Simulation summary

Q: What does AM05 give for chalcopyrite copper aluminium disulphide [I$\bar{4}$2d, no. 122]?
A: The volume is 18.2 Å³ per atom.
When CuAlS2 (I-42d) is measured, the volume is 18.57 Å³/atom (diffraction).

Task: estimate the B3LYP result for CsCl-type TiCo.
Answer: elastic stiffness constant C$_{33}$ 264 GPa, elastic stiffness constant C$_{44}$ 97.4 GPa and elastic stiffness constant C$_{66}$ 97.4 GPa
Experimentally, it has a C44 of 68 GPa (rectangular parallelepiped resonance).

Q: What does HSE06+D3 give for CdCl2-type nickelous iodide?
A: The computed bandgap is 2.27 eV.
In the lab, it shows a band gap of 1.7 eV (charge-transfer gap).

Task: estimate the BLYP result for calcium metavanadate [C2/m, no. 12] (remark: it relaxed far from the starting structure).
Answer: volume 16.1 Å³ per atom